formula, symmetry, system, theory, remark, formation energy [eV/atom], expt.
monoclinic NbW2S6, "Cm, monoclinic", "two-dimensional crystal, 1-layer", PBE+D3(BJ), -, -0.93, -
Ti4Cu2O, F-43m, -, PW91, doubtful: it includes the strain energy of another functional's geometry, -0.78, -
orthorhombic Ba4Ti2PtO10, "Cmce, orthorhombic", -, DFT-r2SCAN, doubtful: it includes the strain energy of another functional's geometry, -2.89, -
rhombohedral Mg2Zn2Sn3GeO12, "R3, rhombohedral", -, DFT-PBEsol, doubtful: it includes the strain energy of another functional's geometry, -1.88, -
monoclinic Ti4Al3Si5, "Cm, monoclinic", -, DFT-PBEsol, -, -0.56, -
orthorhombic zirconium titanate (ZrTiO4), "Pmmm, orthorhombic", -, DFT-r2SCAN, doubtful, -3.49, "ZrTiO4 (orthorhombic alpha-PbO2 type, disordered, Pbcn): formation enthalpy = -2015 kJ/mol (powder, 298 K, oxide-melt solution calorimetry with tabulated oxide enthalpies)"
trigonal CdHgS2, "P3m1, trigonal", -, PW91, -, -0.49, -
monoclinic SnSiO4, "P2_1/c, monoclinic", -, WC, doubtful: it includes the strain energy of another functional's geometry, -2.07, -
IrPd3, P21/m, -, MACE-MPA-0 (machine-learned potential), -, 0.10, -
monoclinic PtPdSe2S2, "P2_1/c, monoclinic", -, DFT-r2SCAN, doubtful: it includes the strain energy of another functional's geometry, -0.31, -
B3 aluminum phosphide, -, -, DFT (LDA), -, -0.61, "formation enthalpy = -166.5 kJ/mol (single crystal, 298 K)"
Cd3Zn2Se4Te, Cm, -, PBE+D3, doubtful: it includes the strain energy of another functional's geometry, -0.54, -
hexagonal hafnium ditelluride (HfTe2), "P6_3mc, hexagonal", "two-dimensional crystal, 1-layer", PBE+D3(BJ), -, -0.68, -
TiGaO3, R3c, -, DFT-PBEsol, -, -2.35, -
hexagonal Fe2SnGe, "P-6m2, hexagonal", -, vdW-DF-C09, doubtful: it includes the strain energy of another functional's geometry, 0.02, -
SiP2O7, P21/c, -, DFT-PBEsol, -, -2.37, -
rhombohedral YGaO3, "R32, rhombohedral", -, MACE-MPA-0 (machine-learned potential), -, -2.72, -
monoclinic In4Ga2Se5S, "Cm, monoclinic", "two-dimensional crystal, 1-layer", DFT (LDA), doubtful: it includes the strain energy of another functional's geometry, -0.48, -
Fe4Ni, C2/m, -, PET-OMat-S (machine-learned potential), -, 0.01, -
rhombohedral ScInO3, "R3c, rhombohedral", -, BLYP, doubtful: it includes the strain energy of another functional's geometry, -2.59, -
orthorhombic CdHgZnTe3, "Imm2, orthorhombic", -, WC, doubtful: it includes the strain energy of another functional's geometry, -0.23, -
hexagonal W3Ti2SiC6, "P-62m, hexagonal", -, DFT (LDA), doubtful: it includes the strain energy of another functional's geometry, -0.14, -
monoclinic BiSbTe3, "P2/m, monoclinic", "two-dimensional crystal, 1-layer", DFT (LDA), doubtful: it includes the strain energy of another functional's geometry, -0.10, -
cubic Li4MgHg3, "Im-3m, cubic", -, MACE-MPA-0 (machine-learned potential), -, -0.30, -